Calculated properties

Compound; Space group; System; measured; Functional; Remark; Result
BN; F-43m; -; a = 3.62 Å (zincblende, 298 K), density = 3.5 g/cm³ (cubic, approximate); PBE; -; "cell length a 3.624 Å; density 3.463 g/cm^3; mean nearest-neighbour (NN) spacing 1.569 Å; minimum first-shell coordination distance d_min of N 1.569 Å; d_max from N to its first coordination shell 1.569 Å"
YSc₃InN₅; Cm, No. 8; +1.2% [010] uniaxial strain; -; LDA; -; "cell length a 10.58 Å; b lattice parameter 3.268 Å; c 7.882 Å; density 5.698 g/cm^3; mean nearest-neighbour (NN) spacing 2.209 Å; minimum first-shell coordination distance d_min of In 2.266 Å"
rutile NiF2; P42/mnm; -; a = 4.65, c = 3.083 Å (rutile), density = 4.7 g/cm³ (298 K); PBEsol; -; "cell length a 4.637 Å; c 3.043 Å; density 4.908 g/cm^3; mean nearest-neighbour (NN) spacing 1.985 Å; minimum first-shell coordination distance d_min of Ni 1.985 Å; d_max from Ni to its first coordination shell 1.998 Å"
Pb₂GaTaN₄; P4mm, No. 99; 9 GPa; -; PBEsol; -; "cell length a 3.824 Å; c 7.531 Å; density 10.88 g/cm^3; mean nearest-neighbour (NN) spacing 2.024 Å; minimum first-shell coordination distance d_min of Pb 2.206 Å; d_max from Pb to its first coordination shell 2.338 Å"
NaLaZr₂O₆; Imm2, No. 44; -1% [010] uniaxial strain; -; PBEsol; -; "cell length a 5.791 Å; b lattice parameter 7.979 Å; c 5.748 Å; density 5.506 g/cm^3; mean nearest-neighbour (NN) spacing 2.135 Å; minimum first-shell coordination distance d_min of Zr 2.057 Å"
NbW₃Se₈; Pmm2, No. 25; -3% [100] uniaxial strain; -; r²SCAN+D3(BJ); -; "cell length a 3.239 Å; b lattice parameter 12.99 Å; c 5.823 Å; density 8.647 g/cm^3; mean nearest-neighbour (NN) spacing 2.527 Å; minimum first-shell coordination distance d_min of Se 2.522 Å"
Co₃Pd; P3̄m1, No. 164; -; -; PBEsol; -; "cell length a 2.560 Å; c 32.67 Å; density 10.14 g/cm^3; mean nearest-neighbour (NN) spacing 2.474 Å"
PtPdSi; F-43m; -; -; PBEsol; -; "cell length a 5.664 Å; density 12.05 g/cm^3; mean nearest-neighbour (NN) spacing 2.452 Å; minimum first-shell coordination distance d_min of Pd 2.452 Å; d_max from Pd to its first coordination shell 2.452 Å"
ordered NiGe₀.₅Si₀.₅; P2₁, No. 4; -; -; PBEsol; -; "cell length a 4.586 Å; b lattice parameter 4.525 Å; c 4.599 Å; density 7.592 g/cm^3; mean nearest-neighbour (NN) spacing 2.362 Å; conventional unit cell angle β 91.32 deg"
ordered Hf₀.₂₅Zr₀.₇₅Se₂; P3̄m1, No. 164; biaxial ε_∥ = +0.8%, (0001) plane; -; PBE+D3(BJ); -; "cell length a 7.528 Å; c 6.027 Å; density 6.084 g/cm^3; mean nearest-neighbour (NN) spacing 2.681 Å; minimum first-shell coordination distance d_min of Hf 2.675 Å; d_max from Hf to its first coordination shell 2.675 Å"
NbZrCN; P4/mmm, No. 123; 16 GPa; -; PBEsol; -; "cell length a 3.119 Å; c 4.453 Å; density 8.058 g/cm^3; mean nearest-neighbour (NN) spacing 2.205 Å; minimum first-shell coordination distance d_min of Zr 2.205 Å; d_max from Zr to its first coordination shell 2.227 Å"
Sr₂GaSbO₆; I4/m, No. 87; -; a = 7.88 Å (tetragonal), density = 6.22 g/cm³ (tetragonal); PBEsol; -; "cell length a 5.526 Å; c 8.008 Å; density 6.283 g/cm^3; mean nearest-neighbour (NN) spacing 2.100 Å"
RuCo3GeSi3; R3; -; -; PBEsol; -; "cell length a 6.353 Å; c 7.933 Å; density 7.810 g/cm^3; mean nearest-neighbour (NN) spacing 2.330 Å; minimum first-shell coordination distance d_min of Si 2.318 Å; d_max from Si to its first coordination shell 2.879 Å"
14H-SiC; P3m1; at 2.5 GPa; "SiC (P3m1) at ambient pressure: a = 3.08, c = 35.277 Å (diffraction); SiC (moissanite (hexagonal), P63mc) at ambient pressure: density = 3.2 g/cm³"; PBEsol; -; "cell length a 3.067 Å; c 35.11 Å; density 3.258 g/cm^3; mean nearest-neighbour (NN) spacing 1.878 Å; minimum first-shell coordination distance d_min of C 1.877 Å; d_max from C to its first coordination shell 1.886 Å"
Ga₃Al₂Sb₃Bi₂; R3m, No. 160; -; -; PBEsol; -; "cell length a 4.391 Å; c 53.84 Å; density 5.797 g/cm^3; mean nearest-neighbour (NN) spacing 2.677 Å"
K₃MnGe₂O₇; C2/c, No. 15; -; -; PBE+U; -; "cell length a 8.610 Å; b lattice parameter 18.16 Å; c 7.015 Å; conventional unit cell angle β 122.1 deg"
Hf₂TiS₃Se₃; Cm, No. 8; biaxial ε_∥ = -0.75%, (001) plane; -; r²SCAN+D3(BJ); -; "cell length a 18.67 Å; b lattice parameter 3.593 Å; c 6.013 Å; density 6.077 g/cm^3; mean nearest-neighbour (NN) spacing 2.517 Å; minimum first-shell coordination distance d_min of Hf 2.515 Å"
Cs₂PdI₂F₄; C2/m, No. 12; -1% [010] uniaxial strain; -; PBE; doubtful: the cell may not be fully relaxed; "cell length a 10.88 Å; c 8.849 Å; density 4.059 g/cm^3; mean nearest-neighbour (NN) spacing 2.412 Å; minimum first-shell coordination distance d_min of Pd 1.983 Å; d_max from Pd to its first coordination shell 1.983 Å"
LaFe₂As₂; P3₂21, No. 154; -; -; PBE; -; "cell length a 6.826 Å; c 6.910 Å"
GaP; P63/mmc; at 3 GPa; GaP (zincblende, F-43m) at ambient pressure: density = 4.13 g/cm³ (300 K); rev-vdW-DF2; -; "cell length a 3.881 Å; density 3.858 g/cm^3; mean nearest-neighbour (NN) spacing 2.241 Å; mean bond length between the Ga site and its 3 nearest neighbours 2.241 Å"
LiTi₂Cr₆O₁₃; R3̄, No. 148; -; -; PBE+U; -; "cell length a 7.859 Å; c 14.01 Å"
Pb2Si4CGe5; P3m1; at 1.5 GPa; -; r²SCAN+rVV10; -; "cell length a 3.424 Å; c 24.80 Å; density 5.947 g/cm^3; mean nearest-neighbour (NN) spacing 2.362 Å; minimum first-shell coordination distance d_min of Pb 2.454 Å; d_max from Pb to its first coordination shell 3.424 Å"
YCr₅Fe₇; Imm2, No. 44; -; -; PBEsol; -; "cell length a 4.655 Å; b lattice parameter 8.107 Å; c 8.172 Å; density 7.967 g/cm^3; mean nearest-neighbour (NN) spacing 2.328 Å; minimum first-shell coordination distance d_min of Cr 2.157 Å"
Na₂H₄NiSe₂O₁₀; P1̄, No. 2; biaxial ε_∥ = -2%, (100) plane; Na2H4NiSe2O10 (P-1): a = 5.912, b = 7.182, c = 5.511 Å (structure determination, on the paper's own axes); PBE; -; "cell length a 5.641 Å; b lattice parameter 5.888 Å; c 7.179 Å; density 3.411 g/cm^3; mean nearest-neighbour (NN) spacing 1.551 Å; minimum first-shell coordination distance d_min of Se 1.650 Å"
MgCdZn₂S₄; Amm2, No. 38; biaxial ε_∥ = +3.6%, (010) plane; -; r²SCAN; -; "cell length a 4.066 Å; b lattice parameter 7.640 Å; c 11.67 Å; density 3.626 g/cm^3; mean nearest-neighbour (NN) spacing 2.411 Å; minimum first-shell coordination distance d_min of Cd 2.547 Å"
TaW₂N₃; P6̄m2, No. 187; +2% [0001] uniaxial strain; -; PBEsol; -; "cell length a 2.863 Å; c 17.56 Å; density 15.74 g/cm^3; mean nearest-neighbour (NN) spacing 2.194 Å; minimum first-shell coordination distance d_min of N 2.168 Å; d_max from N to its first coordination shell 2.245 Å"
Li₃AgMn₂F₁₂; P3̄, No. 147; -; -; PBE+U; -; "cell length a 5.104 Å; c 9.628 Å"
Tb₂PtNi₆Sn₄; R3̄m, No. 166; -; -; PBE; -; "cell length a 4.339 Å; c 42.87 Å"
Al₃B₃N₄P₂; P3m1, No. 156; -; -; rev-vdW-DF2; -; "cell length a 2.944 Å; c 21.28 Å; density 2.405 g/cm^3; mean nearest-neighbour (NN) spacing 1.815 Å"
Sr2CaMn3O9; Fmm2; -; -; PBE+U; -; "cell length a 7.645 Å; b lattice parameter 22.93 Å; c 7.809 Å"
Ga₃Sb₂As; P3m1, No. 156; biaxial ε_∥ = -1.5%, (0001) plane; -; PBEsol; -; "cell length a 4.165 Å; c 10.43 Å; density 5.590 g/cm^3; mean nearest-neighbour (NN) spacing 2.537 Å; minimum first-shell coordination distance d_min of As 2.464 Å; d_max from As to its first coordination shell 2.522 Å"
Ba₃HfTi₂O₉; Pmm2, No. 25; biaxial ε_∥ = -0.8%, (001) plane; -; r²SCAN; -; "cell length a 4.028 Å; b lattice parameter 11.98 Å; c 4.161 Å; density 6.867 g/cm^3; mean nearest-neighbour (NN) spacing 2.117 Å; minimum first-shell coordination distance d_min of Hf 2.014 Å"